{"formula": "antimony selenoiodide", "sg": "Pnma, orthorhombic", "observed": "a = 8.708, b = 4.131, c = 10.422 Å (on the paper's own axes)", "xc": "BLYP", "remark": "it relaxed far from the starting structure", "a [Å]": 11.148, "length of lattice vector b [Å]": 4.356, "unit cell dimension c [Å]": 13.399}
{"formula": "bytízite (Cu3SbSe3)", "observed": "a = 7.981, b = 10.604, c = 6.834 Å (powder, X-ray diffraction, on the paper's own axes)", "xc": "DFT (PBEsol)", "a [Å]": 7.940, "length of lattice vector b [Å]": 10.500, "unit cell dimension c [Å]": 6.694}